Computed values

At the r2SCAN+U level, SrCuMn2O5 (No. 13) shows a computed VBM–CBM gap of 1.43 eV.

According to DFT-r2SCAN, In7Ge3 (No. 119) has a computed VBM–CBM gap of 0.00 eV.

According to DFT-HSE06, Fe3ScO6 (No. 148) has a computed VBM–CBM gap of 3.46 eV.

At the r2SCAN+rVV10 level, Mg5N2Te2 (No. 74) shows a computed VBM–CBM gap of 1.90 eV.

At the DFT-r2SCAN level, LaPd2VO6 (P-1) shows a computed VBM–CBM gap of 0.41 eV.

According to DFT-r2SCAN, nitinol (No. 14) (no spin) has a computed VBM–CBM gap of 0.00 eV. Experiment gives TiNi (austenite, Pm-3m) a band gap of 0 eV (metallic, no gap).

At the DFT-HSE06 level, gadolinium tantalate (No. 14) shows a computed VBM–CBM gap of 5.30 eV.

At the r2SCAN+rVV10 level, Zn9Be2Mn2As2Te10 (P-4m2) shows a computed VBM–CBM gap of 0.81 eV.

At the DFT-r2SCAN level, AlGe2N3 (No. 31) shows a computed VBM–CBM gap of 2.50 eV.

At the DFT-r2SCAN level, GdRuO4 (No. 7) shows a computed VBM–CBM gap of 1.03 eV.

At the DFT-HSE06 level, LiLa3HfTiO9 (No. 7) shows a computed VBM–CBM gap of 5.11 eV.

At the r2SCAN+U level, Ni3MoO6 (C2/m) shows a computed VBM–CBM gap of 1.01 eV.

According to r2SCAN+rVV10, FeGeS2 (No. 62) has a computed VBM–CBM gap of 0.38 eV.

At the DFT-HSE06 level, GeSb2S4 (No. 166) shows a computed VBM–CBM gap of 0.79 eV.

At the GW (G0W0 from r2SCAN) level, B2O3 (Cc) shows a computed VBM–CBM gap of 10.25 eV. Measurements on B2O3 (phase not stated) find a band gap of 9.0 eV.

According to r2SCAN+rVV10, GeV2S5 (No. 166) has a computed VBM–CBM gap of 0.06 eV.

According to r2SCAN+U, BaCo2GeO6 (No. 12) has a computed VBM–CBM gap of 2.84 eV.

According to r2SCAN+rVV10, AuBi2S (P4/mmm) (no spin) has a computed VBM–CBM gap of 0.00 eV.

At the DFT-r2SCAN level, ordered Ga0.5Al1.5O3 (No. 141) shows a computed VBM–CBM gap of 5.00 eV. In experiments on Ga0.5Al1.5O3 (alloy, R-3c), the band gap is 7.88 eV (film, XPS energy-loss onset).

At the r2SCAN+U level, Li10Ni4GeO11 (P-1) shows a computed VBM–CBM gap of 2.02 eV.

According to DFT-r2SCAN, CuMgO2 (C2) has a computed VBM–CBM gap of 0.74 eV.

At the DFT-HSE06 level, Li2Si2O5·10H2O (C2) shows a computed VBM–CBM gap of 6.89 eV.

According to DFT-r2SCAN, SrGa2Sn3 (No. 12) has a computed VBM–CBM gap of 0.00 eV.

At the r2SCAN+rVV10 level, lead sulfide (No. 194) (remark: without spin-orbit coupling) shows a computed VBM–CBM gap of 0.10 eV. Experiment gives PbS (Fm-3m) a band gap of 0.39 eV (300 K).

According to DFT-HSE06, zinc thiogallate (No. 74) has a computed VBM–CBM gap of 0.45 eV.

According to DFT-HSE06, Li2Hf2IrPtAlSn (No. 24) has a computed VBM–CBM gap of 1.59 eV.

At the r2SCAN+rVV10 level, Ga2SnO3 (No. 164) shows a computed VBM–CBM gap of 0.00 eV.

At the DFT-r2SCAN level, manganese mononitride (No. 186) shows a computed VBM–CBM gap of 0.00 eV.

According to SCAN, PbCuO2 (No. 74) has a computed VBM–CBM gap of 0.85 eV.

At the r2SCAN+U level, lanthanum nickel manganite (No. 5) shows a computed VBM–CBM gap of 1.10 eV. In the lab, La2NiMnO6 (phase not stated) shows a band gap of 1.08 eV (direct).

According to GW (G0W0 from r2SCAN), (NH4)3NaLiAl7SnF30 (P1) (start: r²SCAN) has a computed VBM–CBM gap of 10.45 eV.

According to r2SCAN+U, MgV4O10 (No. 2) has a computed VBM–CBM gap of 1.14 eV.